Calculated properties

1. BaPdO$_{3}$(100) surface in C2/m, 14.6 Å film: HISS calculated bandgap energy 4.08 eV
2. Y$_{2}$Hf$_{2}$N$_{3}$(010) surface in C2/m, 6.7 Å film: r2SCAN calculated bandgap energy 0.00 eV
3. Cu$_{2}$SnBr$_{6}$ in R$\bar{3}$, two-dimensional crystal, 2 layers: HSE06+D3 calculated bandgap energy 1.71 eV
4. K5Na3O4 in Imm2: DD-RSH-CAM calculated bandgap energy 3.40 eV
5. KHg2AlS4 in I222, (010) surface, 11.2 Å film: HSEsol+SOC calculated bandgap energy 2.94 eV
6. Co$_{2}$Ag$_{3}$Al$_{3}$(010) surface in Cm, 7.2 Å film: HSE03 calculated bandgap energy 0.00 eV
7. Rb3OI in P63/mmc, (11-20) surface, 15.4 Å film: HSE06 calculated bandgap energy 1.57 eV
8. Ti$_{2}$WCo$_{3}$Ge$_{3}$ in Amm2: PBEsol calculated bandgap energy 0.00 eV
9. GaAlS$_{3}$(010) surface in Pnma, 5.3 Å film: LDA calculated bandgap energy 2.04 eV
10. W$_{5}$Mo(110) surface in P4/mmm, 8.9 Å film: r2SCAN calculated bandgap energy 0.00 eV
11. Rb3KSn2I12 in P1: HSE06@PBE calculated bandgap energy 1.43 eV
12. Sn5SSe4 in C2/m, (110) surface, 7.9 Å film: PBEsol calculated bandgap energy 0.44 eV
13. ordered AgCl$_{0.5}$Br$_{0.5}$(010) surface in Fmm2, 11.8 Å film: HSEsol calculated bandgap energy 3.03 eV
14. PtSe2 in R-3m, sheet, 1 layer: HSE12s calculated bandgap energy 1.89 eV; vs experiment: PtSe2 (1T monolayer, P-3m1): band gap 2.0 eV (monolayer, film, 77 K, scanning tunnelling spectroscopy)
15. ScBiS$_{2}$, (010) surface slab, about 7 Å thick ({11-20} on the underlying hexagonal axes), with Y for the outermost Sc: r2SCAN (remark: doubtful: the gap is so narrow that the bands may be crossed or inverted) calculated bandgap energy 0.13 eV
16. InGaSSe in P2/m: HSE06 calculated bandgap energy 2.06 eV
17. Ni$_{3}$Sn$_{2}$Sb(110) surface in Cmcm, 5.9 Å film: PBEsol+DMFT calculated bandgap energy 0.00 eV
18. ordered Hf$_{0.5}$Zr$_{0.5}$TaSi in I4mm: rev-vdW-DF2 calculated bandgap energy 0.00 eV
19. Zr4SnC2Sb in P-6m2, (11-20) surface, 8.4 Å film: r2SCAN calculated bandgap energy 0.00 eV
20. Ti$_{2}$IrGe$_{2}$(100) surface in P4/mnc, 9.6 Å film: r2SCAN calculated bandgap energy 0.00 eV
21. La2ZnSi in P21/m: vdW-DF3-opt1 calculated bandgap energy 0.00 eV
22. ZrTaAlC in P63mc, (10-10) surface, 10.9 Å film: HSE06 calculated bandgap energy 0.00 eV
23. YScGe2 in Pmc21: HSE12 calculated bandgap energy 0.00 eV
24. Ru$_{2}$Ni$_{3}$Al$_{3}$Si$_{2}$ in Amm2: revTPSS calculated bandgap energy 0.00 eV